DFT results

[PET-OMAD-S+D3(BJ) (machine-learned potential)] Cs2CaZn2Se3S (space group Cm): shear modulus (Hill average) = 21.33 GPa, Young's modulus (Hill average) = 52.77 GPa, highest zone-centre vibration of the computed cell = 264.4 cm⁻¹, energy of mixing from Cs2CaZn2S4 and Cs2CaZn2Se4 in the C2/m structure = 6.958 meV/atom, Poisson's ratio (Hill average) = 0.237, longitudinal speed of sound in a polycrystal = 3.527 km/s
[HSEsol] tetragonal SrMoNiP₂ (space group I4̄m2, No. 119), neutral V_Ni, 25-atom supercell: density of states within about 0.4 eV of the Fermi level = 0.358 states/eV per atom
[PBEsol] orthorhombic antiperovskite Ba₃SiO(001), 3.7 Å slab: electron affinity = 2.05 eV
[r2SCAN] tetragonal Ca₄BiTe₂Br(100) (space group I4/mmm, No. 139), 6.3 Å slab: surface energy = 0.33 J/m2
[r2SCAN] orthorhombic Ag₃PS₄ (silver thiophosphate) (space group Pmn2₁, No. 31), Bi_S (site 2 of 3), 1/16 substitution: computed widest gap near the Fermi level = 0.505 eV, computed gap between filled and empty levels = 0.000 eV; vs experiment: undoped Ag3PS4 (Pmn21): optical gap 2.43 eV (at room temperature, by diffuse reflectance)
[PBEsol] orthorhombic In₂MnTeO₈ (space group Cmmm, No. 65), Tl_In, doped with 25% thallium: computed widest gap near the Fermi level = 0.225 eV, computed gap between filled and empty levels = 0.225 eV
[r2SCAN] BeCd3Te4 (space group I-42m), (100) surface, 9.4 Å film: ionization energy = 5.58 eV
[SevenNet-l3i5 (machine-learned potential)] trigonal MgPb₂S₂Se (space group P3̄m1, No. 164): elastic constant C44 = 36.80 GPa, Poisson's ratio (Hill average) = 0.304, longitudinal speed of sound in a polycrystal = 3.738 km/s, transverse speed of sound in a polycrystal = 1.982 km/s, elastic Debye temperature = 226.0 K
[r2SCAN] RuPt (space group P4/mmm), (110) surface, 11.4 Å film: density of states within about 0.2 eV of the Fermi level = 1.395 states/eV per atom
[HISS] Au₃Sb₂, (0001) slab, thickness ~8 Å, Pt replacing the outermost Au atoms: computed band gap = 0.00 eV
[r²SCAN+SOC] cubic BaSrIn (space group F4̄3m, No. 216): density of states within about 0.2 eV of the Fermi level = 1.363 states/eV per atom, mean Fermi velocity = 2.022 10⁵ m/s
[r2SCAN] cubic RuPdAs(110) (space group F4̄3m, No. 216), 10.1 Å slab: work function = 4.68 eV